Within HSE06, a tetragonal Zr2Sr2Sb2OF2(100) slab (I4/mmm, tetragonal) (6.5 Å thick layer) is found to have a density of states within about 0.2 eV of the Fermi level of 0.259 states/eV per atom.

Within PET-MAD-S 1.6 (machine-learned potential), a neutral Li interstitial in CuPt-ordered InGaSb2 (R3m) (28-atom cell, from the pure elements) is found to have a formation energy of -0.71 eV.

a tetragonal TiScP(001) slab (P4/nmm, tetragonal) (14.1 Å thick layer) was studied in rev-vdW-DF2, where its work function equals 2.78 eV.

A neutral Cr-on-Al antisite in CrPt2Al (P4/mmm) (32-atom cell, from the pure elements) was studied in PBEsol (remark: doubtful), where its formation energy equals 0.91 eV.

A P_Te center (3-fold site) in trigonal Rh5Te8 (P-3m1, trigonal) (1 in every 16 substituted) was studied in r2SCAN, where its density of states within about 0.4 eV of the Fermi level equals 0.551 states/eV per atom.

The (10-10) surface of Sc3As2S (P-3m1) (13.1 Å film) was studied in r2SCAN, where its mean distance to the nearest neighbour equals 2.608 Å, its distance between the film's outermost nuclei equals 12.24 Å and its shortest distance between two atoms equals 2.499 Å.

Cd2Hg2ZnSe5 (Cm) was studied in Stillinger-Weber (force field), where its volume equals 26.8 Å³/atom.

Within TASK, a rhombohedral Pb4MgS2Se3(11-20) slab (R3m, rhombohedral) (6.2 Å thick layer) (remark: doubtful: the cells may differ in a second way, such as a distortion that only some of them made, so their differences needn't come from the stated change) is found to have a computed band gap of 1.41 eV.

A 2D sheet of monoclinic AsP5 (Cm, monoclinic) (thickness of 3 layers) was studied in HSE06+D3 (remark: doubtful), where its electron affinity equals 4.25 eV.

Within r2SCAN, monoclinic Co4Cr (C2/m, monoclinic) (remark: doubtful) is found to have a lattice constant a of 7.965 Å, a lattice constant b of 3.521 Å and a lattice constant c of 5.632 Å.

Within HSE06+D3, a Te_Se center in monoclinic silicon diselenide (C2/m, monoclinic) (1 in every 24 substituted) is found to have a lattice constant a of 5.933 Å, a lattice constant b of 10.49 Å, a lattice constant c of 5.877 Å, a mean distance from the doped site to its 2 nearest neighbours of 2.493 Å and a change in volume per atom of 1.205 %.

a monoclinic AlCu4WTi2(001) slab (P2_1/m, monoclinic) (11.3 Å thick layer) was studied in PBEsol, where its surface energy equals 2.17 J/m2.

Within HSE06, CaMgZn2Se4 (Amm2) is found to have a formation energy of -1.20 eV/atom.

Ge substituting for Ga (4-fold site) in Sr2Pt4Ga3Si (C222) (1 in 9) was studied in PBEsol, where its density of states within about 0.4 eV of the Fermi level equals 0.439 states/eV per atom.

Within r2SCAN, a tetragonal ZnHf5(110) slab (P4/mmm, tetragonal) (8.9 Å thick layer) is found to have a mean distance to the nearest neighbour of 2.910 Å, a distance between the film's outermost nuclei of 6.732 Å and a shortest distance between two atoms of 2.815 Å.

Within r2SCAN, a Te_Ca center in cubic pyrochlore calcium pyroniobate (1 in every 8 substituted) is found to have a substitution energy of 7.33 eV.

trigonal VTa2O6 (P-31m, trigonal) was studied in PBEsol, where its formation energy equals -2.60 eV/atom.

an orthorhombic Al6Co5Fe(010) slab (Cmmm, orthorhombic) (6.0 Å thick layer) was studied in SevenNet-0 (machine-learned potential), where its surface energy equals 2.11 J/m2.

a hexagonal Sn3PtIr2La3(10-10) slab (P-62m, hexagonal) (13.0 Å thick layer) was studied in HSE06, where its density of states within about 0.2 eV of the Fermi level equals 0.407 states/eV per atom.

Within HSE03, the (10-10) surface of YbCdSn (P-62m) (19.4 Å film) is found to have a computed band gap of 0.00 eV. In the lab, bulk YbCdSn (P-62m) shows a band gap of 0 eV (a metal, no gap).

A neutral Mn_Cu center (4-fold site) in monoclinic Cu2MnO5 (C2/m, monoclinic) (32 atoms per supercell, pure elements as reference) was studied in vdW-DF2 (remark: doubtful: it includes the strain energy of another functional's geometry), where its formation energy equals -3.25 eV.

Within SG4, Ti4VGa5 (P4/mmm) is found to have a computed band gap of 0.00 eV.

an orthorhombic Zr3SiN(100) slab (Cmcm, orthorhombic) (3.4 Å thick layer) was studied in MGGAC, where its density of states within about 0.2 eV of the Fermi level equals 0.751 states/eV per atom.

a rhombohedral Cd3Mg2STe4(11-20) slab (R3m, rhombohedral) (4.5 Å thick layer) was studied in HISS, where its ionization potential equals 6.44 eV.